When lutetium tantalate (LuTaO₄) (space group I-4m2) is calculated with DFT-PBE, the density ρ is 8.079 g cm⁻³, the mean NN distance is 2.019 Å, the cell length a is 3.999 Å, the lattice parameter c is 10.79 Å and the Lu-site bond length averaged over the 4 nearest neighbours is 2.124 Å. In the lab, LuTaO4 (phase not stated) shows a density of 9.75 g/cm³. When ZrV₂ (space group I4/mmm) (at the lattice parameters of ZrTa₂) is calculated with DFT-PBEsol, the mean NN distance is 2.781 Å and the V-site bond length averaged over the 13 nearest neighbours is 3.031 Å. We ran DFT (LDA) on ordered ZnS₀.₅Se₀.₅ (space group P3m1) (+0.75% equibiaxial strain in (0001)) and found that its m_e* is 0.14 m_e. When TiMoCN (space group P3m1) (at the lattice parameters of ZrMoCN) is calculated with DFT-PBE, the calculated bandgap is 0.00 eV. We ran PET-OMat-S (machine-learned potential) on alarsite (aluminum arsenate) (-0.8% strain applied along the [0001] axis) and found that its volume per atom is 14.5 Å³ per atom. Measurements on unstrained AlAsO4 (P3121) find a volume of 13.68 Å³/atom (diffraction). We ran DFT-PBE on silver metaborate (AgBO₂) (space group I-42d) and found that its volume per atom is 9.5 Å³ per atom. When MgZn₂O₃ (space group Cm) (+2.4% equibiaxial strain in (100)) is calculated with DFT-PBEsol, the calculated E_g^dir is 1.381 eV. Experimentally, MgZn2O3 (alloy, P63mc) has a band gap of 3.99 eV (film, optical transmission). When Al₂BN₃ (space group P6₃mc) (pressure: 8 GPa) is calculated with DFT-PBEsol, the volume per atom is 8.7 Å³ per atom. When a sheet of In5GaSe6 is calculated with DFT (r2SCAN), the calculated E_g^dir is 2.045 eV. When TaAs (space group I41md) (+1.5% biaxial strain in the (110) plane) is calculated with DFT (r2SCAN), the strain energy E_s is 9.897 meV/atom and the mean in-plane normal stress in the tension-positive convention is 5.857 GPa. When MoPt (space group P4/mmm) (at the lattice parameters of CoPt) is calculated with DFT-PBEsol (remark: without LO-TO splitting), the top zone-centre optical mode is 272 cm^-1. When Mg₁₄SnSb (space group Amm2) (-1.2% equibiaxial strain in (001)) is calculated with PET-MAD-S 1.6 (machine-learned potential) (remark: doubtful: it relaxed to a cell whose proportions differ from the given one's by over 8%), the volume per atom is 22.6 Å³ per atom. We ran DFT (LDA) on alpha-cobalt (space group P6₃/mmc) and found that its density of states N(E) averaged over approximately E_F ± 0.2 eV is 0.908 states/eV per atom, its mean Fermi velocity ⟨v_F⟩ is 3.537 10⁵ m/s, its near-E_F spin polarization is -47.02 % and its max. atomic spin moment m_s is 1.520 Bohr magnetons. Experimentally, Co (P63/mmc) has an ordered moment of 1.71 μB (powder, for Co). When 14H-silicon carbide (space group P3m1) (-1.2% equibiaxial strain in (0001)) is calculated with MEAM (force field), the strain energy E_s is 5.239 meV/atom and the mean in-plane normal stress in the tension-positive convention is -6.822 GPa. When a two-dimensional structure of ZrSnSe₄ (in-plane ε_xx = ε_yy = -1.6%) is calculated with DFT (LDA), the WF is 5.83 eV. We ran DFT-PBE on Cu₃Ag₃Sn₂ (space group P4mm) and found that its volume per atom is 17.4 Å³ per atom. We ran DFT (LDA) on LiCd (space group Fd-3m) (at the lattice parameters of LiAl) and found that its density of states N(E) averaged over approximately E_F ± 0.2 eV is 0.285 states/eV per atom and its mean Fermi velocity ⟨v_F⟩ is 11.24 10⁵ m/s. When a sheet of Bi2S3 is calculated with hybrid DFT (HSE06), the IP is 6.92 eV. When In2AlSb3 (space group I-4m2) is calculated with DFT (LDA), the volume per atom is 31.5 Å³ per atom. We ran DFT-PBEsol on titanium dioxide (TiO₂) (space group P3₁21) (+2.4% equibiaxial strain in (0001)) and found that its strain energy E_s is 4.620 meV/atom and its mean in-plane normal stress in the tension-positive convention is 1.673 GPa. We ran DFT-PBEsol on NiSnSb₂ (space group R3m) and found that its enthalpy of formation is 0.11 eV per atom. When MnFeCo₂ (space group P2/m) ((010) in-plane biaxial strain of +2.4%, no out-of-plane cell relaxation) is calculated with DFT-PBEsol, the calculated bandgap is 0.00 eV. We ran DFT-PBE on LiTl₂InF₆ (space group Fm-3m) (+1% strain applied along the [001] axis) and found that its volume per atom is 15.8 Å³ per atom. We ran revTPSS on a sheet of SnLaSbTe4 (remark: doubtful) and found that its electron affinity χ is 5.43 eV.